Simulation summary

MoWSe2Te2 [P3m1] was studied in optB88-vdW, where its average volume per atom equals 24.2 Å³ per atom.

Within DFT (r2SCAN), TiSiC2 [P3m1] (+1.6% biaxial strain in the (0001) plane) is found to have a calculated Eg (direct) of 1.024 eV.

Within DFT (PBE), a sheet of Cd5SnO6 is found to have a CBM effective mass of 0.65 m₀.

Within GFN1-xTB (tight binding), TaTi3Se8 [P-3m1] (+2.4% biaxial strain in the (0001) plane) (remark: doubtful: it relaxed to a cell whose proportions differ from the given one's by over 8%) is found to have a calculated Eg of 0.00 eV.

Within DFT (PBEsol), Ga2In6Te7S [Amm2] (-2% uniaxial strain along [100]) is found to have a total energy per atom referenced to zero strain of 2.378 meV per atom and a uniaxial tensile stress (negative in compression) of -1.299 GPa.

the indium scandium aluminum oxide InScAl2O6 [P21/c] (-1% biaxial strain in the (001) plane) was studied in DFT (r2SCAN), where its calculated Eg equals 2.93 eV.

Within DFT (PBEsol), pyrite-type CdS2 [Pa-3] is found to have an a of 6.286 Å, a crystallographic density Dx of 4.721 g/cm^3, an average nearest-neighbour interatomic distance of 2.277 Å, a shortest Cd–neighbor distance in the first coordination shell of 2.681 Å and a maximum distance from Cd to its first-shell neighbors of 2.681 Å. In the lab, CdS2 (Pa-3) shows a = 6.303 Å (powder).

InTe-II (at 1 GPa) was studied in DFT (PBEsol), where its average volume per atom equals 28.4 Å³ per atom. As measured, InTe (Fm-3m) at ambient pressure has a volume of 29.22 Å³/atom (diffraction).

Within PET-OMAD-S (machine-learned potential), In3AsSb2 [P3m1] is found to have an average volume per atom of 32.4 Å³ per atom.

A nanosheet of GeS (+1.5% uniaxial strain along a shortest lattice vector, other dimensions held) was studied in DFT (PBE), where its ionization energy equals 5.14 eV.

Within optB88-vdW, the indium aluminum nitride In3AlN4 [R3m] (-3% biaxial strain in the (10-10) plane) is found to have a calculated Eg of 0.31 eV.

Within DFT (PBE), double perovskite IrLaBa2O6 [R-3] is found to have a net magnetic moment μ of 0.20 μ_B/atom.

TaSi2 [I4/mmm] was studied in SevenNet-l3i5 (machine-learned potential), where its lowest optical phonon frequency at Γ (imaginary shown as negative) equals 272.3 cm^-1.

Au3Ag intermetallic [Pmmn] was studied in DFT (PBEsol), where its near-Fermi-level density of states (DOS, window half-width ≈ 0.2 eV) equals 0.340 states/eV per atom.

SnGeAs2 [I-42d] was studied in DFT (PBEsol), where its average volume per atom equals 24.0 Å³ per atom.

Within SevenNet-0 (machine-learned potential), the gallium aluminum nitride Ga3AlN4 [Cm] (-3% uniaxial strain along [001]) is found to have an average volume per atom of 11.3 Å³ per atom.

ZnGeN2 [R3m] (+2% uniaxial strain along [0001]) was studied in PBE+D3, where its lowest optical phonon frequency at Γ (imaginary shown as negative) equals 118.2 cm^-1.

Within DFT (PBE), cubic perovskite BaMoO3 [Pm-3m] is found to have a lowest optical phonon frequency at Γ (imaginary shown as negative) of 134.4 cm^-1.

Within DFT (r2SCAN), the vanadium tantalum selenide VTaSe4 [P-6m2] (-1.6% biaxial strain in the (0001) plane) is found to have a net magnetic moment μ of 0.15 μ_B/atom.

Within DFT (r2SCAN), cubic K2SnBr6 [Fm-3m] (+0.8% biaxial strain in the (001) plane) is found to have a total energy per atom referenced to zero strain of 0.192 meV per atom and an average in-plane stress (σxx + σyy)/2 (tensile > 0) of 0.143 GPa.

CdFeCs2Si6N6 [Fm-3m] was studied in DFT (LDA), where its heat of formation equals 0.30 eV/atom.

Within DFT (r2SCAN), the hafnium niobium carbide Hf5NbC6 [C2/m] is found to have an a of 5.638 Å, a b-axis length of 9.769 Å, a unit-cell parameter c of 5.640 Å, a crystallographic density Dx of 11.99 g/cm^3, an average nearest-neighbour interatomic distance of 2.287 Å and an angle between the a and c axes of the conventional cell of 109.5 degrees.

TaW2Nb intermetallic [Pmmm] was studied in DFT (PBEsol), where its near-Fermi-level density of states (DOS, window half-width ≈ 0.2 eV) equals 0.678 states/eV per atom, its average vF equals 6.583 10⁵ m/s, its directionally averaged bare plasma frequency equals 7.959 eV and its ρ0λ averaged over transport directions equals 6.627 10⁻¹⁶ Ω m².

Within LAK, TlInS2-III [P63/mmc] (+2% biaxial strain in the (11-20) plane, other dimensions held) is found to have a calculated Eg of 0.95 eV. In the lab, unstrained TlInS2 (C2/c) shows a band gap of 2.2 eV (indirect).